Calculations on Cd3SSeTe (P3m1) (+3% biaxial strain in the (0001) plane, other dimensions held) with DFT-PBEsol yield a strain energy of 15.88 meV/atom and a mean in-plane stress σ_∥ (positive = tensile) of 2.970 GPa.

With LDA (VWN), we obtain for intermetallic CoPd2Ni (P4/mmm) a density of states within about 0.2 eV of the Fermi energy of 1.583 states/eV per atom, a spin polarisation in the vicinity of the Fermi level of -79.91 % and a maximum local spin moment of 1.948 μ_B.

With PBE+D3(BJ), we obtain for SnSTe (P3m1) (+3% uniaxial strain along [0001], other dimensions held) a computed band gap E_g of 0.00 eV.

Calculations on scandium bismuth aluminum oxide (ScBiAl2O6) (R3) with mBJ yield a m_h* (harmonic average over directions) of 1.637 m_e.

With rVV10, we obtain for Fe1 H4 O4 Pt1 (P2/m) (with the lattice vectors of H4FeNiO4) (remark: doubtful) a mean NN distance of 1.214 angstrom and an average nearest-neighbor distance at the 6-coordinate Pt site of 2.273 angstrom.

Calculations on tin silicide (SnSi3) (P3m1) ([1-100] axis strained uniaxially by +1.2%) with GFN1-xTB (tight binding) yield a wavenumber of the lowest-lying optical phonon at the Brillouin zone centre (negative if imaginary) of 54.05 1/cm.

Calculations on CaCdPF (P4/nmm) with WC yield an effective mass of electrons of 0.23 m_e.

Calculations on intermetallic ZrCr6GaSn5 (P-6m2) with DFT-PBE yield a unit-cell parameter a of 5.289 angstrom and a unit cell dimension c of 8.968 angstrom.

With DFT-PBEsol, we obtain for a freestanding sheet of tin sulfide (SnS2) an electron affinity χ of 5.24 eV.

With rigid-ion Morse (force field), we obtain for Ge1 O8 Si2 Sn1 (Cmm2) a wavenumber of the lowest-lying optical phonon at the Brillouin zone centre (negative if imaginary) of -47.56 1/cm.

Calculations on strontium hafnium tin oxide (Sr2HfSnO6) (I4/m) with WC yield an effective mass of electrons of 0.38 m_e.

With DFT (LDA), we obtain for Ga8 S1 Se7 (P3m1) a computed smallest direct gap of 0.557 eV.

With MACE-MPA-0 (machine-learned potential), we obtain for GeSi4C4Sn (Imm2) (+2% biaxial strain in the (001) plane, other dimensions held) a strain energy of 9.650 meV/atom and a mean in-plane stress σ_∥ (positive = tensile) of 5.573 GPa.

With SevenNet-0+D3(BJ) (machine-learned potential), we obtain for NaBiO2 (R-3m) (+1.5% biaxial strain in the (10-10) plane) a volume per atom of 15.2 Å³ per atom. In the lab, unstrained NaBiO2 (C2/c) shows a volume of 15.60 Å³/atom (diffraction).

Calculations on C1 Ge1 Sn2 (Pmn2_1) (under 2 GPa pressure) with DFT-PBEsol yield a volume per atom of 20.9 Å³ per atom.

With DFT (LDA), we obtain for α-TiNBr a wavenumber of the lowest-lying optical phonon at the Brillouin zone centre (negative if imaginary) of 75.09 1/cm.

Calculations on S1 Sn2 Te1 (P4/mmm) (under 2 GPa pressure) with DFT-r2SCAN yield a wavenumber of the lowest-lying optical phonon at the Brillouin zone centre (negative if imaginary) of -121.2 1/cm.

With DFT-PBEsol, we obtain for KZn2Al2 (I4/mmm) (remark: without LO-TO splitting) a maximum zone-center phonon frequency (no LO-TO splitting) of 285 1/cm.

Calculations on CsCl-type ZnAu (with the lattice vectors of TiAu) with DFT-PBE yield a density of states within about 0.2 eV of the Fermi energy of 0.254 states/eV per atom and a mean Fermi speed of 15.14 10⁵ m/s.

With LAK, we obtain for C5 Si4 Sn1 (R3m) (under biaxial strain of +1.5% in the (0001) plane) a volume per atom of 11.9 Å³ per atom.

With DFT-PBEsol, we obtain for YSc2N3 (P-3m1) (-3% biaxial strain in the (0001) plane) a strain component in the direction normal to (0001) of 1.453 %.

With DFT-r2SCAN, we obtain for Lu2Mn3Sb3O14 (C2/m) a maximum local spin moment of 4.610 μ_B.

Calculations on chromium niobium carbide (Cr2Nb2C3) (I4/mmm) with DFT-PBEsol yield a formation enthalpy of -0.11 eV atom⁻¹.

With DFT-PBEsol, we obtain for alpha-Ge3N4 ([0001] axis strained uniaxially by +1.2%) a computed band gap E_g of 2.24 eV.